Computed values

1. lutetium niobate (space group Cmc2_1): hybrid DFT (HSE06) lowest optical phonon at the zone centre (negative if imaginary) 73.72 cm⁻¹
2. Co-Pt-Al compound Co4PtAl5 (space group P4/mmm): DFT (PBEsol) density of states within about 0.2 eV of the Fermi level 0.350 states/eV per atom, shear modulus (Hill average) 110.2 GPa, Young's modulus (Hill average) 278.5 GPa, elastic constant C11 351.0 GPa, elastic constant C12 94.25 GPa, elastic constant C13 151.3 GPa
3. barium platinum hydride Ba2PtH4 (space group I4/mmm): BEEF-vdW (remark: doubtful) hole mass (harmonic mean over directions) 1.146 m_e
4. Mg-Ag-Cu compound Mg3AgCu2 (space group P4/mmm): PET-OMAD-S (machine-learned potential) elastic constant C44 59.50 GPa, Poisson's ratio (Hill average) 0.299
5. LaPtP (space group P-6m2): r2SCAN+SOC density of states within about 0.2 eV of the Fermi level 0.392 states/eV per atom, mean Fermi velocity 3.177 10⁵ m/s
6. Ta-Ru-In compound TaRu3In2 (space group P4/mmm): hybrid DFT (HSE06) lowest optical phonon at the zone centre (negative if imaginary) 84.68 cm⁻¹
7. Rb2SCl6 (space group Fm-3m), uniaxially strained by +1% along [111]: DFT (r2SCAN) static permittivity 7.9
8. Sr2SeS (space group P4/mmm): WC volume 28.5 Å³/atom
9. Ti-Mn compound Ti3Mn (space group Immm): DFT (PBEsol) bulk modulus 145 GPa
10. indium palladium bismuth antimonide In4Pd4BiSb3 (space group P-43m): PBEsol+DMFT computed band gap 0.00 eV
11. cesium rubidium bismuth fluoride CsRb2BiF6 (space group R3): PET-MAD-S 1.6 (machine-learned potential) energy of formation -2.85 eV/atom
12. CoNi2Al3 (space group P4/mmm): DFT (PBEsol) elastic constant C33 227.2 GPa, elastic constant C44 135.9 GPa, Poisson's ratio (Hill average) 0.288, longitudinal speed of sound in a polycrystal 6.947 km/s, transverse speed of sound in a polycrystal 3.791 km/s, elastic Debye temperature 556.4 K
13. manganese iron nitride MnFe7N2 (space group I4/mmm): hybrid DFT (HSE06) (remark: not the ground state) net moment 2.35 μB/atom
14. BaLuTe2 (space group P4/mmm): MACE-MPA-0 (machine-learned potential) lowest optical phonon at the zone centre (negative if imaginary) -29.10 cm⁻¹
15. Zr2HfGa5 (space group I4mm): DFT (r2SCAN) energy of formation -0.52 eV/atom
16. gallium indium antimonide Ga5In3Sb8 (space group P3m1): DFT (PBEsol) lowest optical phonon at the zone centre (negative if imaginary) 19.51 cm⁻¹
17. In2NP (space group P3m1): DFT (r2SCAN) lowest optical phonon at the zone centre (negative if imaginary) 32.38 cm⁻¹
18. nickel gallium arsenide NiGaAs (space group P4/nmm): DFT (LDA) (remark: doubtful: it includes the strain energy of another functional's geometry) energy of formation -0.22 eV/atom
19. zinc-blende InP (space group F-43m), +1.2% shear strain between [110] and [001]: PBE0-1/3 computed band gap 2.49 eV; vs experiment: unstrained InP (zincblende, F-43m): band gap = 1.34 eV (300 K, direct)
20. Mg2NF (space group I4_1/amd), pressurized to 10 GPa: DFT (r2SCAN) lattice constant a 4.099 Å, lattice constant c 9.549 Å, density 3.380 g/cm³, mean distance to the nearest neighbour 2.073 Å, shortest distance from N to its first shell of neighbours 2.073 Å, longest distance from N to its first shell of neighbours 2.074 Å; vs experiment: Mg2NF (tetragonal, I41/amd) at ambient pressure: a = 4.186, c = 10.042 Å (powder X-ray diffraction), density = 3.07 g/cm³ (X-ray density, powder X-ray diffraction)
21. Al8As7Sb (space group P-4m2): GFN1-xTB (tight binding) elastic constant C44 35.84 GPa, Poisson's ratio (Hill average) 0.329, Vickers hardness (empirical estimate) 3.951 GPa, longitudinal speed of sound in a polycrystal 5.041 km/s, transverse speed of sound in a polycrystal 2.543 km/s, elastic Debye temperature 302.4 K
22. inverse perovskite InSc3N, uniaxially strained by -1.2% along [110]: optB88-vdW volume 17.5 Å³/atom; vs experiment: unstrained InSc3N (Pm-3m): volume = 17.60 Å³/atom (diffraction)
23. W-Al compound W2Al (space group I4/mcm): PET-OMat-S (machine-learned potential) elastic constant C44 114.4 GPa, Poisson's ratio (Hill average) 0.316, longitudinal speed of sound in a polycrystal 4.932 km/s, transverse speed of sound in a polycrystal 2.556 km/s, elastic Debye temperature 341.1 K
24. Lu3O4Br (space group P4/mmm): DFT (r2SCAN) density 8.548 g/cm³, mean distance to the nearest neighbour 2.311 Å, lattice constant a 3.828 Å, lattice constant c 8.864 Å, mean distance from the Lu site to its first shell of neighbours 2.226 Å